First-principles data

cuprostibite (dicopper antimonide), neutral Cu_Sb center, 24-site supercell by PBE => electronic density of states near the Fermi level (within about 0.4 eV) 0.334 states/eV per atom
Pt5 S3 Se7 (space group P3m1), Br_Se center (site 5 of 7), x_Br = 4.76% by LDA => electronic density of states near the Fermi level (within about 0.4 eV) 0.308 states/eV per atom
CoCu (space group P4/mmm) by RPBE => electronic density of states near the Fermi level (within about 0.4 eV) 1.044 states/eV per atom, spin polarisation of the electronic states near the Fermi level -68.96 %, highest spin moment of any atom 1.773 Bohr magnetons
Mo1 O6 W1 (space group Amm2), 2D sheet, 1L by rev-vdW-DF2 (remark: doubtful) => valence band maximum below the vacuum level 8.21 eV
F4 In1 Ti1 (110) surface (space group P-43m), film thickness 7.2 Å by r2SCAN => highest spin moment of any atom 0.910 Bohr magnetons
Co2 Ge1 Si1 (100) surface (space group P21), film thickness 4.5 Å by PW91 => electron work function 4.40 eV
La1 Ni2 P2 (space group I4/mmm) by PBEsol => ΔEf -1.08 eV atom⁻¹
Ga1 S1 Se1 Tl1 (space group P3m1) by PBE+D3(BJ) (remark: without LO-TO splitting) => highest optical phonon frequency at Γ 284 1/cm
Sc3In2N5 (space group C2/m), (100) surface, 14.0 Å film by PBEsol => valence band maximum below the vacuum level 3.84 eV
Cu2 S1 Se1 (space group P3m1) by LDA (remark: doubtful: it includes the strain energy of another functional's geometry) => ΔEf -0.06 eV atom⁻¹
L11 PtCu (10-10) surface, film thickness 3.9 Å by PBE => average distance from each atom to its closest neighbor 2.564 angstrom, height difference between the highest and lowest nuclei in the film 2.419 angstrom, minimum distance between any two atoms 2.544 angstrom
alpha-quartz GeO2 (space group P3121) by r2SCAN => volume per atom 13.6 Å³/atom; vs experiment: volume 13.53 Å³/atom (diffraction)